Simulation summary

| formula | symmetry | system | theory | remark | result | expt. |
|---|---|---|---|---|---|---|
| triclinic Al$_4$Te$_3$SeAt$_4$ | P1, No. 1 | at 1 GPa | r²SCAN+D3(BJ) | - | calculated E$_g$^dir 1.490 eV | - |
| orthorhombic Fr$_2$Mn$_2$BrCl$_5$ | Amm2, No. 38 | +2.4% uniaxial strain along [100] | AM05+U | not the ground state | largest local spin magnetic moment μ$_{spin}$ 4.616 μ_B | - |
| tetragonal MoPtNi$_2$ | I$\bar{4}$m2, No. 119 | - | r2SCAN | - | electrical resistivity at 300 K 23 micro-ohm cm | - |
| tetragonal In$_3$Ge | I4/mmm, No. 139 | - | PET-OMat-S (machine-learned potential) | doubtful: it relaxed to a cell whose proportions differ from the given one's by over 8% | minimum optical phonon frequency ω$_{min}$ at the Γ point (imaginary modes negative) 33.91 cm⁻¹ | - |
| monoclinic Y$_2$InSc$_3$O$_6$ | C2/m, No. 12 | - | PBEsol | - | longitudinal sound velocity v$_l$ (polycrystalline) 6.424 km s⁻¹; transverse elastic wave velocity in the polycrystal 3.277 km s⁻¹; θ$_D$ from the mean sound velocity 434.0 K | - |
| rhombohedral Sb$_2$S$_2$Se | R$\bar{3}$m, No. 166 | -1.5% biaxial strain in the (0001) plane | rVV10 | - | average in-plane normal stress (+ tensile, − compressive) -1.471 GPa | - |
| tetragonal K$_2$AlF$_5$ | P4/mmm, No. 123 | - | LDA | - | mean atomic volume 15 A^3/atom | volume = 16.45 Å³/atom (diffraction) |
| monoclinic Cu$_2$ZnICl$_3$ | Cm, No. 8 | - | PBEsol | - | highest Gamma-point phonon wavenumber of the calculated cell 266.1 cm⁻¹; ΔE$_{mix}$ vs. P$\bar{4}$2m Cu$_2$ZnI$_4$ and P$\bar{4}$2m Cu$_2$ZnCl$_4$ 8.636 meV atom⁻¹ | - |